Al₂MgO₄ [#74] was studied in hybrid DFT (HSE06), where its computed min. direct gap equals 6.640 eV. GaBP2 [P3m1] (+2% uniaxial strain along [1-100], other dimensions held) was studied in hybrid DFT (HSE06), where its computed min. direct gap equals 1.627 eV. Within DFT (PBEsol), Rb4HClBr2 [P2/m] (on the lattice of K4HClBr2) is found to have a computed min. direct gap of 3.994 eV. LiZnSbO4 [I-4] was studied in hybrid DFT (HSE06), where its computed min. direct gap equals 3.920 eV. Within hybrid DFT (HSE06), CSi [#187] (under uniaxial strain of -3% in the [0001] direction, other dimensions fixed) is found to have a computed min. direct gap of 2.738 eV. Experimentally, unstrained CSi (3C, F-43m) has a smallest direct gap of 6.0 eV (298 K). Within M05, Bi₂PbS₄ [#166] (in the unit cell of CaBi₂S₄) is found to have a computed min. direct gap of 2.150 eV. Within mBEEF, F₆ScY [#225] is found to have a computed min. direct gap of 7.503 eV. Within DFT (r2SCAN), Ga₂S₂Se [#9] ((001) in-plane biaxial strain of -3%) is found to have a computed min. direct gap of 2.209 eV. CCuNSe [#160] (in the unit cell of CuCNS) was studied in GW (G0W0@HSE06), where its computed min. direct gap equals 3.432 eV. Ga3AlP4 [R3m] (-0.8% uniaxial strain along [0001]) was studied in HSEsol, where its computed min. direct gap equals 2.470 eV. Within RS-DDH, Cl₃Si [#148] (2 GPa) is found to have a computed min. direct gap of 7.974 eV. Within evGW@r2SCAN, CsCl-type SrTe [#221] is found to have a computed min. direct gap of 1.794 eV. In the lab, SrTe (Fm-3m) shows a smallest direct gap of 3.6 eV (optical spectroscopy). F₂LaLu₃N₂Se₂ [#8] ((010) in-plane biaxial strain of +1%) was studied in hybrid DFT (HSE06), where its computed min. direct gap equals 2.646 eV. Within r2SCANh, wurtzite BP is found to have a computed min. direct gap of 3.517 eV. Experiment gives BP (F-43m) a smallest direct gap of 4.25 eV (film, photo- and electroreflectance). Within hybrid DFT (HSE06), AlB₂N₂P [#119] (uniaxial strain ε = +1.5% along [110]) is found to have a computed min. direct gap of 2.288 eV. Within hybrid DFT (HSE06), scheelite CaO₄W is found to have a computed min. direct gap of 5.705 eV. Within B1WC, CdHgTe₂ [#160] is found to have a computed min. direct gap of 0.413 eV. Within DFT-LDA, O₂Si [#141] is found to have a computed min. direct gap of 6.748 eV. As measured, O2Si (P42/mnm) has an optical gap of 8.75 eV (single crystal, 290 K, optical absorption threshold). CoH₆La [#166] ((0001) in-plane biaxial strain of -1%) was studied in rMGGAC, where its computed min. direct gap equals 2.390 eV. Within r2SCAN+rVV10, 2H-Te₂W (uniaxial strain ε = -1.6% along [0001]) is found to have a computed min. direct gap of 1.043 eV. Within SCAN, AgAl₂AuO₄ [#187] (10 GPa) is found to have a computed min. direct gap of 1.724 eV. SSe₂TeZn₄ [#121] (uniaxial strain ε = -1% along [001]) was studied in DFT (r2SCAN), where its computed min. direct gap equals 1.865 eV. Be₂Cd₂SeTe₃ [#42] was studied in hybrid DFT (HSE06), where its computed min. direct gap equals 2.210 eV. BiLaO₂Se [#11] (uniaxial strain ε = +1.5% along [001]) was studied in hybrid DFT (HSE06), where its computed min. direct gap equals 3.375 eV. In₂N₄ScY [#25] (uniaxial strain ε = -3% along [001]) was studied in DD-RSH-CAM, where its computed min. direct gap equals 2.884 eV. Within N12-SX, In4GaP5 [I-4] (-4.5% uniaxial strain along [100], other dimensions held) is found to have a computed min. direct gap of 1.893 eV. As measured, unstrained Ga0.2In0.8P (alloy, F-43m) has a band gap of 1.54 eV (single crystal, 300 K, direct, absorption). Within hybrid DFT (HSE06), Ba₂Cl₆Sr [#189] is found to have a computed min. direct gap of 5.620 eV. Rb2AuBi [Cmcm] was studied in DFT (PBEsol), where its computed min. direct gap equals 0.876 eV. 1T-HfSe2 [P-3m1] (+5.4% shear strain between [1-100] and [11-20]) was studied in hybrid DFT (HSE06), where its computed min. direct gap equals 1.814 eV. When unstrained HfSe2 (1T, P-3m1) is measured, the smallest direct gap is 2.02 eV (reflectivity). Ga₄P₃Sb [#38] was studied in hybrid DFT (HSE06), where its computed min. direct gap equals 0.906 eV. Within hybrid DFT (HSE06), GaI₄Na [#82] is found to have a computed min. direct gap of 4.121 eV. Within hybrid DFT (HSE06), CaPbS2 [C2/m] is found to have a computed min. direct gap of 2.599 eV.